Calculated properties

DFT-PBEsol predicts that TaW2 (space group I4/mmm) has a stiffness matrix element C13 of 192.5 GPa, a stiffness matrix element C33 of 455.2 GPa, a stiffness matrix element C44 of 123.2 GPa, an isotropic Poisson ratio (VRH) of 0.303, a polycrystalline longitudinal sound velocity of 4.950 km s⁻¹ and a polycrystalline shear wave velocity of 2.632 km s⁻¹.
DFT-PBEsol gives tetragonal titanium hydride a stiffness matrix element C13 of 127.6 GPa, a stiffness matrix element C33 of 170.1 GPa, a stiffness matrix element C44 of 21.13 GPa, a polarization-averaged intraband plasma energy of 3.189 eV, an ab-plane unscreened plasma frequency of 3.116 eV and a Drude plasma frequency for light polarized along c of 3.329 eV.
DFT-PBEsol predicts that wurtzite zinc sulfide has a stiffness matrix element C13 of 46.74 GPa, a stiffness matrix element C33 of 148.0 GPa, a stiffness matrix element C44 of 28.34 GPa, an isotropic Poisson ratio (VRH) of 0.312, a polycrystalline longitudinal sound velocity of 5.424 km s⁻¹ and a polycrystalline shear wave velocity of 2.835 km s⁻¹. Experiment gives it a C13 of 46 GPa (single crystal, ultrasonic), a C33 of 140 GPa (single crystal, ultrasonic), a C44 of 28.6 GPa and a Poisson's ratio of 0.31 (single crystal). Experiment gives ZnS (sphalerite, F-43m) a longitudinal speed of sound of 5.38 km/s and a transverse speed of sound of 2.56 km/s (mean value for mineral).
DFT-PBEsol gives gallium(III) sulfide (space group R-3c) a stiffness matrix element C13 of 54.41 GPa, a stiffness matrix element C33 of 157.4 GPa, a stiffness matrix element C44 of 21.26 GPa, an isotropic Poisson ratio (VRH) of 0.350, a polycrystalline longitudinal sound velocity of 5.595 km s⁻¹ and a polycrystalline shear wave velocity of 2.687 km s⁻¹.